{"compound": "Ni₂NBr", "space_group": "P4̄m2, tetragonal", "method": "PET-MAD-S 1.6 (machine-learned potential)", "remark": "doubtful: it relaxed to a cell whose proportions differ from the given one's by over 8%", "mean atomic volume [Å³/atom]": 14.3}
{"compound": "MoGeSi", "space_group": "I4mm, tetragonal", "method": "DFT-PBEsol", "mean density of states in a window of roughly ±0.2 eV centred on E_F [states/eV per atom]": 0.126, "G_H [GPa]": 167.6, "VRH Young's modulus [GPa]": 392.3, "elastic stiffness c11 [GPa]": 378.8, "elastic stiffness c12 [GPa]": 112.1, "elastic stiffness c13 [GPa]": 92.71}
{"compound": "MgZnO₂", "space_group": "R3m, rhombohedral", "system": "(0001)-plane biaxial strain: -1.6%", "method": "rigid-ion Morse (force field)", "E(ε) − E(0) [meV atom⁻¹]": 4.552, "average in-plane stress (tensile positive) [GPa]": -3.898}
{"compound": "ZrCu₂Hg", "space_group": "Fm3̄m, cubic", "method": "DFT-PBEsol", "mean atomic volume [Å³/atom]": 15.8}
{"compound": "zinc-blende ZnS", "space_group": "F-43m", "method": "PBE+D3(BJ)", "remark": "doubtful: it includes the strain energy of another functional's geometry", "heat of formation [eV/atom]": -0.87, "experiment": "formation enthalpy -206 kJ/mol (298 K, thermochemical tables)"}
{"compound": "PbSnNb₂O₆", "space_group": "P4/mmm, tetragonal", "method": "DFT-PBEsol", "mean density of states in a window of roughly ±0.2 eV centred on E_F [states/eV per atom]": 0.409}
{"compound": "EuPbSiO₄", "space_group": "P2₁2₁2₁, orthorhombic", "method": "PBE+U", "magnetic moment [μ_B/atom]": 1.00}
{"compound": "half-Heusler lithium zinc arsenide", "method": "vdW-DF-C09", "ν (Hill average)": 0.232, "aggregate compressional wave velocity V_P [km/s]": 5.107, "polycrystalline transverse sound velocity [km/s]": 3.018, "θ_D^el [K]": 383.9}
{"compound": "TaWSe₄", "system": "two-dimensional structure", "method": "DFT (LDA)", "mean density of states in a window of roughly ±0.2 eV centred on E_F [states/eV per atom]": 0.447}
{"compound": "ScIn₂AlO₆", "space_group": "R3, rhombohedral", "system": "under uniaxial strain of +2% in the [0001] direction", "method": "DFT-PBEsol", "E(ε) − E(0) [meV atom⁻¹]": 2.538, "uniaxial stress (tension positive) [GPa]": 3.982}
{"compound": "V2Si3C5", "space_group": "P3m1", "method": "MACE-MPA-0 (machine-learned potential)", "incompressibility [GPa]": 177}
{"compound": "InGa₂AlS₆", "space_group": "Cm, monoclinic", "method": "MACE-MPA-0+D3(BJ) (machine-learned potential)", "incompressibility [GPa]": 73}